Calculated properties

vdW-DF-C09 gives RbLiZnF₆ [P312] a density of states N(E) averaged over approximately EF ± 0.2 eV of 1.434 states/eV per atom, a shear modulus (VRH average) of 5.24 GPa, a Hill-averaged Young's modulus of 14.79 GPa, an elastic stiffness coefficient c11 of 36.07 GPa, an elastic stiffness coefficient c12 of 28.81 GPa and an elastic stiffness coefficient c13 of 22.48 GPa. DFT-PBEsol gives ZnCd2S2Se [Imm2] (remark: doubtful) a static dielectric constant ε0 of 10. r2SCAN+SOC gives TaZn [P4/mmm] (remark: doubtful) an unscreened plasma frequency along c of 3.684 eV. DFT (LDA) predicts that CaCu₂Si [P6₃/mmc] has a volume per atom of 17 A^3/atom. DFT-r2SCAN predicts that NiCu₂Sn₂ [P-6m2] (shear strain of +1.2% between the [1-100] and [0001] directions) has a calculated electronic band gap of 0.0 eV. DFT-PBEsol gives WMo [P2₁/m] a volume per atom of 16 A^3/atom. rev-vdW-DF2 gives Ta₂Pd [P4/nmm] a density of states N(E) averaged over approximately EF ± 0.2 eV of 0.810 states/eV per atom. DFT-HSE06 predicts that FePtNi₁₀ [C2/m] (under uniaxial strain of -1.6% in the [010] direction) has a volume per atom of 12 A^3/atom. DFT-r2SCAN gives AlInSbBi [Pmm2] a longest Al–neighbour distance in the first coordination sphere of 2.762 Å. PET-OMat-S (machine-learned potential) predicts that BeSnPAs [I212121] has a volume per atom of 21 A^3/atom. DFT-HSE06 gives GaNbF₆ [Fm-3m] a calculated direct band gap of 4.681 eV. DFT-HSE06 predicts that HgWN2 [P63/mmc] (remark: doubtful: it includes the strain energy of another functional's geometry) has a formation energy from the elements of 0.3 eV/atom. Experimentally, unstrained InCl (P213) has a volume of 29.56 Å³/atom (diffraction). DFT-r2SCAN gives indium monochloride [Cmcm] (biaxially strained by +1.5% in the (001) plane) a volume per atom of 30 A^3/atom. DFT-PBEsol gives GaAl5N5P [R3] an elastic stiffness coefficient c13 of 85.80 GPa, an elastic stiffness coefficient c33 of 304.0 GPa, an elastic stiffness coefficient c44 of 79.37 GPa, a Hill-averaged Poisson ratio of 0.268, a calculated Vickers hardness (empirical relation) of 13.77 GPa and a polycrystalline longitudinal sound velocity of 9.012 km s⁻¹. DFT-PBEsol predicts that Ag₂TlBiI₄Br₂ [P1] (in the unit cell of Na₂TlBiI₄Br₂) has a lowest zone-centre optic mode frequency (negative when imaginary) of 21.53 cm-1, an orientationally averaged electronic relative permittivity εr,∞ of 5.800 and an orientationally averaged refractive index in the long-wavelength limit of 2.408. BLYP predicts that Rb3BrI2 [P-3m1] (remark: without LO-TO splitting) has a highest phonon wavenumber at q = 0 (without LO–TO splitting) of 94 cm-1. DFT (LDA) predicts that Sc₂VZnN [P4/mmm] has a magnetic moment of 0.2 μ_B/atom. DFT-PBEsol predicts that Y₃Ag₄InS₈ [C2/m] (remark: doubtful) has an orientationally averaged electronic relative permittivity εr,∞ of 6.350 and an orientationally averaged refractive index in the long-wavelength limit of 2.520. MACE-MPA-0 (machine-learned potential) gives Zr8AgAuIn2 [C2/m] a shear modulus (VRH average) of 32.76 GPa, a Hill-averaged Young's modulus of 88.31 GPa, a highest Gamma-point phonon wavenumber of the calculated cell of 171.0 cm-1, an alloy formation enthalpy from the Cmmm parent compounds Zr₄AgIn and Zr₄AuIn of 1.011 meV per atom, a Hill-averaged Poisson ratio of 0.348 and a polycrystalline longitudinal sound velocity of 4.194 km s⁻¹. DFT-HSE06 gives Ag5Cu3 [P4/mmm] (-1.5% uniaxial strain along [110]) a volume per atom of 16 A^3/atom. DFT (LDA) predicts that CdZn₃Se₃Te [Pmm2] has a lowest zone-centre optic mode frequency (negative when imaginary) of 41.23 cm-1. DFT-PBEsol predicts that Li₂AlBSe₄ [I-4] has a lowest zone-centre optic mode frequency (negative when imaginary) of 75.51 cm-1, an orientationally averaged electronic relative permittivity εr,∞ of 5.702, an orientationally averaged refractive index in the long-wavelength limit of 2.388 and a birefringence (ne − no) of 0.052. DFT-r2SCAN gives LuRuZn2 [I4/mmm] a phonon-limited basal-plane resistivity at room temperature of 14.53 micro-ohm cm, a phonon-limited electrical resistivity ρc at room temperature of 19.08 micro-ohm cm, a dimensionless electron–phonon coupling λel-ph of 0.315 and an average distance an electron travels between collisions at room temperature of 8.744 nm. HSE06+D3(BJ) gives SnPtS₂Se₂ [C2/m] a calculated direct band gap of 1.686 eV, a hole effective mass (harmonic mean over directions) of 0.341 m₀, a shear modulus (VRH average) of 29.02 GPa, a Hill-averaged Young's modulus of 72.09 GPa and a Hill-averaged Poisson ratio of 0.242. r2SCAN+D3(BJ) predicts that hafnium(IV) chloride [I-42m] (remark: without LO-TO splitting) has a highest phonon wavenumber at q = 0 (without LO–TO splitting) of 382 cm-1. DFT-r2SCAN gives LuInF₄ [C2/c] a lowest zone-centre optic mode frequency (negative when imaginary) of 35.81 cm-1. DFT-r2SCAN gives MgZnCd₂Te₄ [Cm] (biaxially strained by +1.5% in the (010) plane) a volume per atom of 34 A^3/atom. DFT-PBEsol predicts that CdAl₄As₄Se [R3m] has a Debye temperature from elastic constants of 325.4 K. r2SCAN+D3(BJ)+SOC predicts that Y₄AuZn [P4/mmm] has a formation energy from the elements of -0.4 eV/atom. DFT-PBEsol predicts that Sc₆Zn₂CO [Fm-3m] has a bulk elastic modulus of 104 GPa. DFT-r2SCAN predicts that SmNi₂P₂ [Fmmm] has a magnetic moment of 0.0 μ_B/atom. DFT-PBEsol predicts that SnCGeSi₅ [Pmm2] (shear strain of +4.5% between the [001] and [010] directions) has a lowest zone-centre optic mode frequency (negative when imaginary) of 65.74 cm-1.